Computed values

Within HSE06, RaCd2Sb2 (P-3m1) (at 6 GPa) is found to have a calculated minimum direct band gap of 0.828 eV. Within DD-PBE0, NaBaSeF (P4/nmm) (cell parameters taken from NaBaTeF) is found to have a calculated minimum direct band gap of 3.953 eV. Ca3ZnN2O (P4/mmm) was studied in r2SCAN, where its formation energy per atom equals -1.55 eV atom⁻¹. Within optB86b-vdW, LaMn2Si2 (I4/mmm) is found to have a magnetic moment per atom of 0.68 μB per atom. When it is measured, the net moment is 0.688 μB/atom (give or take 0.08, the ferromagnetic component of a canted order, at 3 K, by neutron diffraction, on a powder). Cu2ZnSnSe4 (I-42m) was studied in PBEsol, where its G_Hill equals 24.98 GPa, its E_VRH equals 66.55 GPa, its c11 equals 85.76 GPa, its c12 equals 55.82 GPa, its c13 equals 55.85 GPa and its c33 equals 87.14 GPa. Within PET-OMat-S (machine-learned potential), CuV2O4 (Fd-3m) (remark: not the ground state) is found to have a mean atomic volume of 11.0 Å3/atom. Within PBEsol, Sn3Ge3SeSTe4 (Cm) (remark: doubtful: the cells may differ in a second way, such as a distortion that only some of them made, so their differences needn't come from the stated change) is found to have a calculated energy gap of 0.19 eV. Within PBEsol+D4, AuIn3As2Te2 (P-4m2) (2 GPa) (remark: without LO-TO splitting) is found to have a maximum zone-center phonon frequency (no LO-TO splitting) of 223 cm^-1. CaClI (C2/m) (+3% uniaxial strain parallel to [001]) was studied in SevenNet-l3i5+D3(BJ) (machine-learned potential) (remark: without LO-TO splitting), where its maximum zone-center phonon frequency (no LO-TO splitting) equals 223 cm^-1. ordered RbGa0.5Al0.5O2 (I-4) was studied in HSE06, where its calculated energy gap equals 5.34 eV. CaFeCoSi2 (I-4m2) was studied in PBEsol, where its mean atomic volume equals 14.7 Å3/atom. Ca2PtCu3 (R-3m) was studied in r2SCAN, where its electronic DOS in a window of about ±0.2 eV centered on the Fermi energy equals 0.449 states/eV per atom, its ħω_p (directional average) equals 3.808 eV, its ω_p (basal plane) equals 3.751 eV, its c-axis Drude plasma frequency equals 3.920 eV, its bulk resistivity × MFP, directional mean equals 17.03 10⁻¹⁶ Ω m² and its in-plane ρ_0 × λ (⊥ c) equals 16.95 10⁻¹⁶ Ω m².